DFT results

Ba4NaO12Sb3 in Im-3m, no. 229 | DFT (PBEsol) | volume 14.2 Å³/atom [lab value: volume = 14.18 Å³/atom (298 K, diffraction)]
cubic CsSnCl3 in Pm-3m | DFT (r2SCAN) | formation energy -1.63 eV/atom